WMoCGe (space group P3m1)
functional: PBEsol
formation energy from the elements: 0.0 eV atom⁻¹

YP (space group Fm-3m, cubic)
functional: PBE
DOS near EF (about ±0.2 eV): 0.103 states/eV per atom

fcc Ir (space group Fm-3m), +3.6% shear strain between [001] and [110]
functional: RPBE
DOS near EF (about ±0.2 eV): 0.991 states/eV per atom
average band velocity magnitude at EF: 7.374 10⁵ m/s
direction-averaged Drude plasma frequency: 10.31 eV
orientationally averaged ρλ figure of merit: 3.745 10⁻¹⁶ Ω m²
strain energy: 15.15 meV atom⁻¹
shear stress component: 8.792 GPa
measured: Ir (Fm-3m): product of resistivity and mean free path 3.8 10⁻¹⁶ Ω m² (film, 295 K, by Fuchs' model, Fuchs-Sondheimer fit of resistivity against thickness)

TaHf2C3 (space group P-3m1, trigonal)
functional: r2SCAN
volume per atom: 12 Å3/atom

zinc-blende BeS (space group F-43m)
functional: PBE0
computed E_gap: 4.8 eV
measured: band gap 5.5 eV

B2 ScCd
functional: LDA
elastic stiffness c44: 66.83 GPa
polycrystalline Poisson's ratio ν (Hill average): 0.312
longitudinal sound velocity vl (polycrystalline): 4.546 km s⁻¹
transverse elastic wave velocity in the polycrystal: 2.378 km s⁻¹
Debye temperature ΘD from the average sound velocity: 290.6 K

Na2O (space group Fm-3m), -3% uniaxial strain along [001]
functional: optB88-vdW
strain energy: 4.274 meV atom⁻¹
uniaxial stress (tension positive): -3.113 GPa

Hf2TiSi3 (space group P-3m1, trigonal)
functional: PBEsol
remark: doubtful
DOS near EF (about ±0.2 eV): 0.175 states/eV per atom

WMoCSi (space group P3m1)
functional: r2SCAN
ρ(300 K): 23 μΩ cm

ScAlN2 (space group R3m), -0.5% uniaxial strain along [1-100]
functional: PBEsol
remark: doubtful
average electron effective mass: 1.78 m_e

B1 SrS, +2.4% uniaxial strain along [111]
functional: PBEsol
average electron effective mass: 0.40 m_e

ordered PbTe0.5Se0.5 (space group P4/mmm, tetragonal)
functional: LDA
remark: doubtful: the cell and its end members may not have kept one structure
mixing energy relative to PbSe and PbTe in the Fm-3m structure: 32.91 meV atom⁻¹

wurtzite ZnTe
functional: PBEsol
unit-cell edge length a: 4.269 Å
c: 7.029 Å
mass per unit volume: 5.776 g/cm^3
average nearest-neighbor distance: 2.620 Å
shortest Zn nearest-neighbour distance: 2.620 Å
longest Zn–neighbour distance in the first coordination sphere: 2.626 Å
measured: a = 4.27, c = 6.99 Å (diffraction); ZnTe (zincblende, F-43m): density 5.636 g/cm³

LaAuGe (space group P63mc), -0.75% biaxial strain in the (0001) plane
functional: r2SCAN
strain energy: 1.414 meV atom⁻¹
mean in-plane stress (negative in compression): -1.091 GPa

In3STe2 (space group P-3m1, trigonal)
functional: PET-OMAD-S (machine-learned potential)
lowest zone-centre optic mode frequency (negative when imaginary): 59.25 cm^-1

rock-salt NaI
functional: MS2
computed E_gap: 4.5 eV
measured: band gap 5.9 eV